Computed values

CaAg₂GeF₈ (space group Cmmm, #65)
functional: r2SCAN meta-GGA
lattice constant a: 7.397 Å
lattice constant b: 7.554 Å
lattice constant c: 6.683 Å

6H-Ba₃SrTa₂O₉
functional: r2SCAN meta-GGA
lattice constant a: 6.091 Å
lattice constant c: 15.48 Å
measured: a = 6.078, c = 15.336 Å (diffraction)

4M-YSeF, P substitutional on Se (PSe) (site 4 of 4), 1 in 16
functional: r2SCAN meta-GGA
lattice constant a: 9.990 Å
lattice constant b: 4.090 Å
lattice constant c: 12.98 Å
mean distance from the doped site to its 5 nearest neighbours: 2.906 Å
change in volume per atom: -0.116 %

Na₂AuSn₃ (space group P6₃/mmc, #194)
functional: r2SCAN meta-GGA
lattice constant a: 9.681 Å
lattice constant c: 7.553 Å
measured: a = 9.585, c = 7.516 Å (single crystal, single-crystal X-ray diffraction)

ZnIn₄Ga₅ (space group P1, #1), Ge substitutional on Ga (GeGa) (site 2 of 5), 1 in 15
functional: DFT (PBEsol)
lattice constant a: 5.693 Å
lattice constant b: 6.726 Å
lattice constant c: 6.630 Å
mean distance from the doped site to its 9 nearest neighbours: 2.920 Å
change in volume per atom: 0.085 %

AgCu₂ (space group Fd3̄m, #227)
functional: r2SCAN meta-GGA
lattice constant a: 6.876 Å

BaCuAsS4 (space group I-4)
functional: r2SCAN meta-GGA
lattice constant a: 6.883 Å
lattice constant c: 7.990 Å

Ti₂Pd₂Ni₂InAl (space group P4̄m2, #115)
functional: r2SCAN meta-GGA
lattice constant a: 4.285 Å
lattice constant c: 6.334 Å

Ti₄AuZnC₂ (space group P6̄m2, #187)
functional: r2SCAN meta-GGA
lattice constant a: 3.053 Å
lattice constant c: 13.64 Å

InTe (space group Fm-3m), Sb substituting for In, 3.7% Sb
functional: r2SCAN meta-GGA
lattice constant a: 6.245 Å

SrTiVO₅ (space group C2/c, #15)
functional: r2SCAN meta-GGA
lattice constant a: 6.719 Å
lattice constant b: 9.227 Å
lattice constant c: 7.216 Å

AuCu₅Ga₂ (space group I4/mmm, #139), Ni substitutional on Cu (NiCu) (next to 8 Cu and 4 Ga), 1 in 20
functional: r2SCAN meta-GGA
lattice constant a: 5.283 Å
lattice constant c: 7.466 Å
mean distance from the doped site to its 12 nearest neighbours: 2.611 Å
change in volume per atom: -0.367 %

SrZrP₂O₈ (space group P1̄, #2), Y substitutional on Zr (YZr), 1 in 4
functional: r2SCAN meta-GGA
lattice constant a: 5.190 Å
lattice constant b: 7.759 Å
lattice constant c: 7.999 Å
mean distance from the doped site to its 7 nearest neighbours: 2.289 Å
change in volume per atom: 2.166 %

ordered Cd₀.₂₅Zn₀.₇₅Te (space group P4̄m2, #115)
functional: r2SCAN meta-GGA
lattice constant a: 4.390 Å
lattice constant c: 12.52 Å

NbRh2Cu (space group P4/mmm)
functional: r2SCAN meta-GGA
lattice constant a: 3.980 Å
lattice constant c: 3.544 Å

MgCd₃Zn₂O₆ (space group Pm, #6), Al substitutional on Zn (AlZn) (site 1 of 2), 1 in 4
functional: r2SCAN meta-GGA
lattice constant a: 5.836 Å
lattice constant b: 3.351 Å
lattice constant c: 8.474 Å
mean distance from the doped site to its 4 nearest neighbours: 1.820 Å
change in volume per atom: -0.708 %

Cd₃Zn₅S₂Te₆ (space group Cm, #8), Ga substitutional on Cd (GaCd) (next to 1 S and 3 Te), 1 in 6
functional: r2SCAN meta-GGA
lattice constant a: 28.99 Å
lattice constant b: 4.294 Å
lattice constant c: 7.546 Å
mean distance from the doped site to its 4 nearest neighbours: 2.626 Å
change in volume per atom: -0.573 %

MnBiO₄, film with its surfaces parallel to the (110) planes, about 8 Å thick (on the ordered crystal's own axes)
functional: DFT (PBEsol)
lattice constant a: 6.376 Å
lattice constant b: 10.21 Å
mean distance to the nearest neighbour: 1.793 Å
height between the outermost atoms: 6.925 Å

NaCuClI (space group P3m1, #156)
functional: r2SCAN meta-GGA
lattice constant a: 4.367 Å
lattice constant c: 6.958 Å

WCrMn₄ (space group F4̄3m, #216)
functional: r2SCAN meta-GGA
lattice constant a: 6.527 Å

chalcopyrite CuBS₂, C substitutional on B (CB), 1 in 10
functional: r2SCAN meta-GGA
lattice constant a: 4.987 Å
lattice constant c: 9.077 Å
mean distance from the doped site to its 4 nearest neighbours: 1.992 Å
change in volume per atom: 0.376 %

HfCoAl (space group P31m, #157)
functional: r2SCAN meta-GGA
lattice constant a: 6.883 Å
lattice constant c: 3.324 Å

Zr₂TiTe₆, 2D sheet
functional: r2SCAN meta-GGA
lattice constant a: 3.949 Å
lattice constant b: 20.51 Å
height between the outermost atoms: 3.589 Å

Ag₂IrF₆ (space group P3̄1m, #162)
functional: r2SCAN meta-GGA
lattice constant a: 5.572 Å
lattice constant c: 4.919 Å

Cu2Sb-type MnAlGe, As substitutional on Al (AsAl), 1 in 8
functional: r2SCAN meta-GGA
lattice constant a: 3.925 Å
lattice constant c: 5.970 Å
mean distance from the doped site to its 9 nearest neighbours: 2.713 Å
change in volume per atom: 3.353 %

HfGe₄SiN₈ (space group R3m, #160), P substitutional on N (PN) (next to 1 Si), 1 in 32
functional: r2SCAN meta-GGA
lattice constant a: 5.940 Å
lattice constant c: 14.46 Å
mean distance from the doped site to its nearest neighbour: 2.140 Å
change in volume per atom: 2.564 %

AgZn₂AlSe₄ (space group I4̄2m, #121), Ga substitutional on Al (GaAl), 1 in 5
functional: HSE06 hybrid DFT
lattice constant a: 5.842 Å
lattice constant c: 11.25 Å
mean distance from the doped site to its 4 nearest neighbours: 2.418 Å
change in volume per atom: 0.120 %

ScZr₂ZnN (space group P4/mmm, #123)
functional: r2SCAN meta-GGA
lattice constant a: 4.438 Å
lattice constant c: 4.357 Å

orthorhombic CaCl2 (space group Pnnm), Y substituting for Ca, 1 in 8
functional: DFT (PBEsol)
lattice constant a: 6.169 Å
lattice constant b: 6.460 Å
lattice constant c: 4.069 Å
mean distance from the doped site to its 6 nearest neighbours: 2.697 Å
change in volume per atom: -2.110 %

TaRu3Al2 (space group P4/mmm)
functional: r2SCAN meta-GGA
lattice constant a: 3.071 Å
lattice constant c: 9.020 Å

L12 VRh₃, Mo substitutional on vanadium (Mo_{V}), 1 in 8
functional: r2SCAN meta-GGA
lattice constant a: 3.781 Å
mean distance from the doped site to its 12 nearest neighbours: 2.685 Å
change in volume per atom: 0.577 %

Mg3BN3 (space group P4/mmm)
functional: r2SCAN meta-GGA
lattice constant a: 3.077 Å
lattice constant c: 7.845 Å
density: 2.811 g/cm³
mean distance to the nearest neighbour: 1.749 Å
mean distance from Mg to its 4 nearest neighbours: 2.186 Å
measured: Mg3BN3 (tetragonal, high-pressure phase): density = 2.8 g/cm³ (calculated from lattice parameters)